compound & space group & system & measured & functional & remark & result \\
\hline
trigonal Mn1 Te4 Ti1 & #164 & - & - & rVV10 & - & lowest zone-center optical phonon frequency (negative if imaginary) 24.74 cm⁻¹ \\
orthorhombic ordered Ba$_{0.5}$Sr$_{0.25}$Ca$_{0.25}$ & #65 & - & - & PBEsol & - & lowest zone-center optical phonon frequency (negative if imaginary) 20.13 cm⁻¹; electron-phonon mass enhancement parameter λ 0.267; electron mean free path at room temperature 8.083 nm \\
monoclinic ordered CaAuAs$_{0.5}$P$_{0.5}$ & #8 & - & - & HSE06 & - & volume per atom 22.0 Å3/atom \\
orthorhombic Ir1 Ni5 & #65 & - & - & HSE06 & doubtful: the cell isn't fully relaxed & volume per atom 11.9 Å3/atom \\
orthorhombic ordered MoTa$_{0.5}$Nb$_{0.5}$C$_{2}$ & #25 & on the lattice of Ti2TaNbC4 & - & r²SCAN & - & D(E) averaged from about 0.2 eV below to about 0.2 eV above E$_{F}$ 0.433 states/eV per atom \\
trigonal N1 V1 Zr1 & #156 & - & - & r2SCAN+SOC & - & E$_{f}$ -1.05 eV atom⁻¹ \\
monoclinic Cs2 I4 In1 Na1 & #10 & - & - & SevenNet-l3i5 (machine-learned potential) & - & volume per atom 49.2 Å3/atom \\
rhombohedral B2 N1 P1 & #160 & - & - & LAK & - & calculated minimum direct band gap 1.791 eV \\
stannite-type CZTSe & - & - & a = 5.688, c = 11.401 Å (powder XRD), density 5.67 g/cm³ (stannite, 298 K) & r²SCAN & - & a-axis lattice constant 5.689 Å; c-axis length 11.42 Å; theoretical density 5.634 g/cm3; mean NN distance 2.438 Å; shortest Zn–neighbor distance in the first coordination shell 2.473 Å; distance from Zn to its farthest first-shell neighbor 2.473 Å \\
orthorhombic ordered Ge$_{0.3}$Si$_{0.7}$ & #44 & - & - & GFN1-xTB (tight binding) & - & calculated minimum direct band gap 0.394 eV \\
CsKLi2Te2 & P4mm & - & - & HSE06 & doubtful: it includes the strain energy of another functional's geometry & E$_{f}$ -1.19 eV atom⁻¹ \\
orthorhombic ordered Hf$_{0.75}$Zr$_{0.25}$AuAl & #44 & - & - & PBEsol & doubtful: it relaxed to a cell whose proportions differ from the given one's by over 8% & E$_{f}$ -0.60 eV atom⁻¹ \\
orthorhombic Al3 Ir5 & #65 & - & - & vdW-DF-cx & - & volume per atom 14.0 Å3/atom \\
tetragonal Ag1 Au1 Sc1 & #107 & -2% uniaxial strain along [110] & - & HSE12s & - & volume per atom 18.4 Å3/atom \\
trigonal ordered MoS$_{0.25}$Te$_{1.75}$ & #156 & - & - & LDA & - & calculated band gap 0.00 eV \\
monoclinic Mg2 Pd2 Sc1 & #12 & +1.6% uniaxial strain along [001], other dimensions held & - & HISS+SOC & doubtful: it relaxed to a cell whose proportions differ from the given one's by over 8% & D(E) averaged from about 0.2 eV below to about 0.2 eV above E$_{F}$ 0.328 states/eV per atom; total energy per atom referenced to zero strain 2.054 meV per atom; uniaxial stress σ (positive in tension) 2.274 GPa \\